| Formula | Symmetry | System | Method | Cell volume per atom [Å³ per atom] | measured |
|---|---|---|---|---|---|
| luzonite Cu3AsS4 | - | +3% uniaxial strain along [100] | HSE03 | 18.6 | unstrained Cu3AsS4 (Pmn21): volume 18.46 Å³/atom (diffraction) |
| Sn2TiTe6 | P-3m1, trigonal | - | optB88-vdW | 32.2 | - |
| AgRu2 | P6_3/mmc, hexagonal | - | r2SCAN | 14.9 | - |
| Sc2InAl3N6 | P-3m1 | - | GAM | 10.3 | - |